ordered CdS0.2Se0.8 (space group R3m) by PBEsol -> V/N 27.5 Å3/atom
Ge2SnSiO8 (space group Immm) by PBEsol -> unit-cell parameter a 5.850 Å, cell length b 6.257 Å, c 6.387 Å, mass density 5.967 g/cm^3, average nearest-neighbour interatomic distance 1.851 Å, shortest Sn nearest-neighbour distance 2.000 Å
rock-salt indium(III) nitride by GFN1-xTB (tight binding) -> V/N 14.3 Å3/atom; vs expt.: InN (P63mc): volume = 15.39 Å³/atom (diffraction)
rock-salt ScC (space group Fm-3m) by WC -> DOS near EF (about ±0.2 eV) 0.688 states/eV per atom, mean Fermi speed 5.781 10⁵ m/s
LaPd2Sb2 (space group P4/nmm) by r2SCAN -> V/N 23.0 Å3/atom
α-germanium monosulfide (space group Pnma), at 2 GPa by MACE-MPA-0 (machine-learned potential) -> enthalpy relative to the rock-salt phase -48.13 meV per atom
Fe2SO4 (space group P21/c) by PBE+U -> formation enthalpy -1.58 eV/atom
Cs2NaScI6 (space group Fm-3m) by PBEsol -> computed Eg (direct) 2.229 eV; vs expt.: optical gap = 3.1 eV (powder, diffuse reflectance)
MoGe (space group P6/mmm) by optB88-vdW -> computed E_gap 0.00 eV
NaTiSi2O6 pyroxene (space group C2/c), +1.5% uniaxial strain along [100], other dimensions held by PBE -> maximum local spin moment 0.837 μB, strain energy 1.292 meV per atom, uniaxial stress σ (positive in tension) 2.869 GPa
chromium dibromide (space group C2/m) by LDA (VWN) (remark: not the ground state) -> net magnetic moment μ 1.33 Bohr magnetons per atom
BaFe2S4 (space group I4/m), -1.5% uniaxial strain along [001] by LDA -> mean strain normal to the load axis 0.287 %
ZnMn2Te4 (space group Fd-3m), +0.75% biaxial strain in the (111) plane by PBE -> DOS near EF (about ±0.4 eV) 0.471 states/eV per atom, electron spin polarization in an energy window around EF 45.25 %, maximum local spin moment 3.701 μB, strain energy 0.576 meV per atom, half-trace of the in-plane stress tensor (compression negative) 0.612 GPa
IrCu (space group P-6m2), +2.25% biaxial strain in the (0001) plane, other dimensions held by PBE -> lowest zone-center optical phonon frequency (negative if imaginary) 86.71 cm-1
NdFeSi (space group P4/nmm), -1.5% biaxial strain in the (001) plane by PBE -> strain component in the direction normal to (001) 1.512 %
Cd3BiNAs2 (space group P-6m2), at 3 GPa by r2SCAN -> computed E_gap 0.00 eV